Calculated properties

According to r2SCAN, orthorhombic Mg2Pd2Zn (space group Immm, no. 71) has a N(E) within ~0.2 eV of E_F of 0.291 states/eV per atom.

According to HSE06+BSE, rhombohedral CsNa2BiBr6 (space group R3, no. 146) ((0001) in-plane biaxial strain of -2.4%) has an electron–hole binding energy of the lowest direct excitonic state of 1.172 eV, an energy of the first bright exciton of 3.370 eV and a BSE refractive index at 589 nm of 2.160.

According to r2SCAN, monoclinic Mg2ZrO4 (space group C2/m, no. 12) has a calculated lowest direct band-gap energy E_dir of 4.463 eV.

At the PET-MAD-S 1.6 (machine-learned potential) level, trigonal Pb2ZnSe2Te (space group P-3m1, no. 164) shows an E_f of -0.5 eV/atom.

According to r2SCAN, hexagonal MgIrP (space group P-6m2, no. 187) has a calculated band gap E_g of 0.0 eV.

According to r2SCAN+D3(BJ)-ATM, Rb2AgAsF6 (space group Fm-3m) (remark: without LO-TO splitting) has a highest optical phonon frequency at Γ of 478 cm-1.

According to r2SCAN, cubic Mn2CoGe (space group F-43m, no. 216) (+1.5% strain applied along the [001] axis) has a net magnetization of 2.2 μ_B/atom. Experiment gives unstrained Mn2CoGe (F-43m) a saturation moment per atom of 0.7475 μB (polycrystal, 5 K, SQUID).

According to PBEsol, Nb2SiSb3 (space group P-4m2) has an E_f of -0.3 eV/atom.

According to PBEsol, 3R-LaCuO2 has a low-frequency dielectric constant of 13.

According to PET-OMAD-S (machine-learned potential), Mg2SiGeSe6 (space group R3) (remark: without LO-TO splitting) has a highest optical phonon frequency at Γ of 342 cm-1.

According to HSE06, monoclinic LaGaSe2 (space group P21, no. 4) (at 1 GPa) has a calculated band gap E_g of 1.0 eV.

According to r2SCAN, hexagonal LiBeAs (space group P63/mmc, no. 194) (remark: doubtful) has a c-axis component of the lattice thermal conductivity tensor at room temperature of 1.611 W m-1 K-1.

At the r2SCAN level, orthorhombic Ca2ZnNi2 (space group Immm, no. 71) (using the Ca2MgNi2 cell parameters) (remark: without LO-TO splitting) shows a highest optical phonon frequency at Γ of 234 cm-1.

According to PBEsol, Zr8Fe3Ge (space group P422) has a volume per atom of 18 A^3/atom.

According to PBEsol, vacancy-ordered double perovskite Rb2SnCl6 has a Voigt–Reuss–Hill shear modulus of 7.03 GPa, a Young's modulus (Voigt–Reuss–Hill average) of 17.88 GPa, a second-order elastic constant C11 of 19.96 GPa, a second-order elastic constant C12 of 9.62 GPa and a second-order elastic constant C44 of 8.64 GPa.

According to revTPSS, tetragonal Cr4Ru (space group I4/m, no. 87) has a calculated band gap E_g of 0.0 eV.

At the HSE06 level, MgCd5S4Te2 (space group Cm) shows an average distance d_avg from Te to the 4 nearest atoms of 2.795 angstrom.

At the TASK level, trigonal BaVZnF6 (space group P312, no. 149) shows a maximum local spin moment of 2.801 Bohr magnetons.

According to LDA, tetragonal ordered Hf0.8Zr0.2 (space group I4/m, no. 87) has a N(E) within ~0.2 eV of E_F of 1.518 states/eV per atom.

At the LDA level, Cu2TlGaSe4 (space group I-42m) shows a bulk modulus B_0 of 68 GPa.

According to rVV10, orthorhombic TiS3 (space group Cmcm, no. 63) ((010) in-plane biaxial strain of -0.75%) (remark: without LO-TO splitting) has a highest optical phonon frequency at Γ of 529 cm-1. In the lab, unstrained TiS3 (type B, P21/m) shows a highest zone-centre phonon of 559 cm⁻¹ (Ag diatomic stretching mode, Raman scattering).

At the PBEsol level, KCuH2 (space group C2/m) (+1% uniaxial strain along [001]) shows a distance from hydrogen to the furthest atom in its first coordination sphere of 1.699 angstrom and a mean transverse strain ε_trans of -0.097 %.

According to HSEsol, WGe5C6 (space group C222) has a N(E) within ~0.4 eV of E_F of 0.261 states/eV per atom.

At the r2SCAN level, Mo4CoP (space group I422) (on the lattice of Ta4CoP) shows a N(E) within ~0.2 eV of E_F of 1.071 states/eV per atom, a direction-averaged Drude plasma frequency of 2.191 eV, a free-carrier plasma energy in the ab plane of 2.122 eV, an intraband plasma energy for polarisation parallel to the c axis of 2.324 eV, a direction-averaged resistivity scaling figure of merit (ρ_0λ) of 18.88 10⁻¹⁶ Ω m² and a basal-plane ρλ of 19.71 10⁻¹⁶ Ω m².